Vashishta (force field) run on alpha-quartz SiO2 (space group P3221), +1.6% biaxial strain in the (0001) plane finished: volume = 12.9 Å³/atom; vs experiment: unstrained SiO2 (P3221): volume 13.03 Å³/atom (diffraction)
MACE-MPA-0 (machine-learned potential) run on LaBiAl2O6 (space group I-42m, #121) finished: volume = 11.2 Å³/atom
PBEsol run on chalcopyrite CuGaSe2 (space group I-42d), -1.2% biaxial strain in the (001) plane finished: volume = 21.5 Å³/atom; vs experiment: unstrained CuGaSe2 (I-42d): volume 21.76 Å³/atom (293 K, diffraction)
PET-OMat-S (machine-learned potential) run on FeNi3B4 (space group Pm) finished: volume = 8.0 Å³/atom